DFT results

crystal & space group & system & functional & mean atomic volume [Å3/atom] & experimental value \\
\hline
1T-hafnium(IV) selenide & - & -0.8% biaxial strain in the (0001) plane & PBE+D3(BJ) & 23.9 & - \\
zirconium orthosilicate (ZrSiO$_4$) & Cmmm & - & PW91 & 10.5 & ZrSiO4 (I41/amd): volume = 10.94 Å³/atom (diffraction) \\
Cu$_2$Na$_2$TeO$_6$ & C2/m & - & PET-OMat-S (machine-learned potential) & 12.9 & volume = 12.23 Å³/atom (200 K, diffraction) \\
GaCa$_4$LiAs$_4$ & Cm & +0.8% uniaxial strain along [001] & PET-OMat-S (machine-learned potential) & 24.7 & - \\